{"compound": "monoclinic HfZrTi3MoN6", "space_group": "Cm", "method": "PBEsol+SOC", "theoretical E_gap [eV]": 0.00}
{"compound": "rhombohedral TaVC2", "space_group": "R-3m", "system": "(10-10)-oriented surface, film 5.3 angstroms in thickness", "method": "DFT (r2SCAN)", "theoretical E_gap [eV]": 0.00}
{"compound": "monoclinic WMo2", "space_group": "C2/m", "system": "(010)-oriented surface, film 8.9 angstroms in thickness", "method": "DFT (PBEsol)", "theoretical E_gap [eV]": 0.00}
{"compound": "monoclinic ZnHgCd2Te4", "space_group": "C2", "method": "r2SCAN+D4", "theoretical E_gap [eV]": 0.91}
{"compound": "tetragonal NbNO", "space_group": "I4_1md", "method": "HSE06@PBE", "theoretical E_gap [eV]": 2.47, "expt.": "NbNO (P21/c): band gap 2.1 eV (film)"}
{"compound": "tetragonal AgCuIn4", "space_group": "I422", "system": "(100)-oriented surface, film 10.2 angstroms in thickness", "method": "AM05", "theoretical E_gap [eV]": 0.00}
{"compound": "orthorhombic W2SSe3", "space_group": "Pmn2_1", "system": "free-standing 2D crystal, 3-layer", "method": "HSE06@PBE", "theoretical E_gap [eV]": 1.45}
{"compound": "rock-salt InN", "space_group": "Fm-3m", "system": "(001) surface, 11.8 Å film", "method": "PW91", "theoretical E_gap [eV]": 0.00, "expt.": "bulk InN (wurtzite, P63mc): band gap 0.69 eV (298 K)"}